Simulation summary

We ran DFT-PBE on CrMnP in P4/nmm and found that its V/N is 11.7 Å³ per atom.

We ran PBE+D3(BJ) on ordered AlAs0.5P0.5 in P-4m2, no. 115 (+1.5% [001] uniaxial strain) and found that its V/N is 21.6 Å³ per atom.

When Ti2NbZrSi4 in Pmm2, no. 25 (at a pressure of 2.5 GPa) is calculated with PET-OMat-S (machine-learned potential), the V/N is 15.8 Å³ per atom.

We ran DFT-PBEsol on YSc4GaN6 in Cm (+0.5% biaxial strain in the (100) plane) and found that its V/N is 11.6 Å³ per atom.

We ran PW91 on MoTaN2 in P-6, no. 174 and found that its V/N is 11.3 Å³ per atom.

When ordered BaSe0.5S0.5 in P4/mmm, no. 123 (+2.4% biaxial strain parallel to (001)) is calculated with DFT-PBEsol, the V/N is 35.1 Å³ per atom.

We ran r2SCAN+rVV10 on Nb2O5 in Cmmm and found that its V/N is 13.7 Å³ per atom. In experiments on Nb2O5 (C2/c), the volume is 11.91 Å³/atom (diffraction).

We ran SevenNet-l3i5 (machine-learned potential) on ZnAgMgSi in F-43m, no. 216 and found that its V/N is 16.9 Å³ per atom.

We ran AM05 on Ga3P2As in P3m1 and found that its V/N is 21.0 Å³ per atom.

When TaBiC2 in P6_3mc, no. 186 is calculated with DFT (LDA), the V/N is 17.9 Å³ per atom.

We ran DFT (LDA) on α-NiS and found that its V/N is 12.3 Å³ per atom. Experiment gives NiS (P63/mmc) a volume of 13.71 Å³/atom (300 K, diffraction).

When BiTb2O2 in I4/mmm, no. 139 (-1.5% biaxial strain parallel to (100)) is calculated with DFT-PBE, the V/N is 20.6 Å³ per atom.